First-principles data

compound	symmetry	system	method	remark	result	lab value
Zr	#225	-	SevenNet-0 (machine-learned potential)	-	G_VRH 1.76 GPa; Young's modulus (Voigt–Reuss–Hill average) 5.25 GPa; second-order elastic constant C11 99.40 GPa; second-order elastic constant C12 85.68 GPa; second-order elastic constant C44 0.35 GPa; Poisson's ratio (Hill) 0.490	Zr (P63/mmc): Young's modulus 94.5 GPa, Poisson's ratio 0.34 (polycrystal, crystal bar); Zr (α, hcp, P63/mmc): shear modulus 36.4 GPa
Ru3Pt	Pmm2	-	r2SCAN+rVV10	-	electronic DOS in a window of about ±0.2 eV centered on the Fermi energy 1.022 states/eV per atom; Fermi velocity averaged over the Fermi surface 4.081 10⁵ m/s	-
GeSb4Se8Sn	#8	+1.5% strain applied along the [100] axis	PET-MAD-S 1.6 (machine-learned potential)	-	mean atomic volume 29 Å³ per atom	-
CuGa2SiN4	P-6m2	-	PBEsol	-	electronic DOS in a window of about ±0.2 eV centered on the Fermi energy 0.172 states/eV per atom	-
Cl2Cu	-	2D form, -1.5% in-plane uniaxial strain perpendicular to the shortest lattice vector	PBEsol+U	doubtful: it relaxed to a cell whose proportions differ from the given one's by over 8%	highest spin magnetic moment among all atomic sites 0.560 μB; strain energy per atom 0.457 meV per atom; uniaxial membrane stress (negative in compression) -0.213 N/m	-
CoPd	#166	(0001)-plane biaxial strain: -2.25%	r2SCAN	not the ground state	net spin moment 0.0 μB/atom	unstrained CoPd (phase not stated): saturation moment per atom 1.16 μB
ordered Ta0.5Nb0.5C	#123	-0.75% strain applied along the [110] axis	PBEsol	-	wavenumber of the lowest-lying optical phonon at the Brillouin zone centre (negative if imaginary) 179.5 1/cm	-
CrPSe4	-	sheet, -1.2% biaxial strain in its plane	PBEsol	-	highest spin magnetic moment among all atomic sites 2.651 μB; strain energy per atom 2.418 meV per atom; mean in-plane 2D stress (positive = tensile) -0.878 N/m	-
Mo3N4Nb	#187	(10-10)-plane biaxial strain: +2%	PBEsol	-	calculated band gap E_g 0.0 eV	-
PPb3Sb	#156	pressurized to 2 GPa	PBE	-	electronic DOS in a window of about ±0.2 eV centered on the Fermi energy 0.280 states/eV per atom	-
antifluorite PRh2	-	-	PBEsol	-	mean atomic volume 14 Å³ per atom	volume 13.85 Å³/atom (diffraction)
AgGeN4Sc2	#187	-	SevenNet-0 (machine-learned potential)	-	second-order elastic constant C44 51.94 GPa	-
MoNNb	#156	-	SevenNet-l3i5 (machine-learned potential)	-	mean atomic volume 13 Å³ per atom	-
Ba2CsI2P	#187	-	PBE+D3	without LO-TO splitting	highest-frequency Γ mode without LO–TO splitting 217 1/cm	-
ordered Zr0.5Ti0.5Si2	#22	+3% axial strain along [001] at fixed cross-section	PET-MAD-S 1.6 (machine-learned potential)	-	strain energy per atom 11.42 meV per atom; uniaxial normal stress (compression negative) 7.608 GPa	-
Heusler AlMn2V	#225	-	BLYP	doubtful	mean atomic volume 13 Å³ per atom	-
Ag2IBr	P4/nmm	-	PBE+D3	without LO-TO splitting	highest-frequency Γ mode without LO–TO splitting 136 1/cm	-
L21 MnRh2Sn	-	-	PBE	-	electronic DOS in a window of about ±0.2 eV centered on the Fermi energy 0.487 states/eV per atom; Fermi velocity averaged over the Fermi surface 4.170 10⁵ m/s; DOS spin polarization near E_F 12.71 %; highest spin magnetic moment among all atomic sites 3.780 μB	-
CHfMoN	#156	(0001)-plane biaxial strain: -1.2%	optB86b-vdW	-	electronic DOS in a window of about ±0.2 eV centered on the Fermi energy 0.794 states/eV per atom; Fermi velocity averaged over the Fermi surface 2.876 10⁵ m/s	-
WReS4	P-6m2	at 1.5 GPa	rev-vdW-DF2	-	unit-cell parameter a 3.148 Å; c-axis length 12.04 Å; ρ 8.008 g/cm3; mean nearest-neighbour distance 2.408 Å; minimum first-shell distance around W 2.412 Å; largest W–ligand distance in the first coordination shell 2.412 Å	-
CoNi2O6W	#146	pressurized to 8 GPa	HSE03	-	net spin moment 0.3 μB/atom	-
BiCa2NbO6	#25	-	PBEsol	-	ρ 4.861 g/cm3; mean nearest-neighbour distance 2.043 Å; unit-cell parameter a 3.868 Å; b lattice parameter 7.771 Å; c-axis length 5.433 Å; mean distance between the calcium site and the 8 closest atoms 2.697 Å	-
MoRuSi	#189	-	PBE	-	E_f -0.3 eV atom⁻¹	-
double perovskite Ba2CaO6Os	-	-	PBEsol	not the ground state	mean atomic volume 14 Å³ per atom	volume 14.60 Å³/atom (diffraction)
Fe2MnNi9	#65	-	vdW-DF-cx	-	electronic DOS in a window of about ±0.4 eV centered on the Fermi energy 0.841 states/eV per atom; DOS spin polarization near E_F -36.99 %; highest spin magnetic moment among all atomic sites 3.329 μB	-
Li2Mn3NiO8	#166	(0001)-plane biaxial strain: -0.5%	r2SCAN	not the ground state; doubtful: it includes the strain energy of another functional's geometry	strain energy per atom -1.445 meV per atom	-
ReSTe	#187	-	optB88-vdW	doubtful: it includes the strain energy of another functional's geometry	E_f 0.0 eV atom⁻¹	-
Ga6P2AsSb3	Pmm2	-	PET-OMAD-S (machine-learned potential)	-	mean atomic volume 24 Å³ per atom	-
FeGeIr3Ni3	#99	-	PBE	not the ground state	net spin moment 0.5 μB/atom	-
NaLaZr2O6	P4/mmm	-	PBE	-	second-order elastic constant C33 314.1 GPa; second-order elastic constant C44 56.23 GPa; Poisson's ratio (Hill) 0.294; polycrystalline longitudinal sound velocity 7.048 km/s; aggregate shear-wave velocity V_S 3.809 km/s; Debye temperature (elastic) 523.4 K	-
PtS2Se2Sn	#6	pressurized to 8 GPa	HSE06	-	calculated band gap E_g 0.3 eV	-
1T-Se2V	-	-	HSE06	-	highest spin magnetic moment among all atomic sites 1.526 μB	-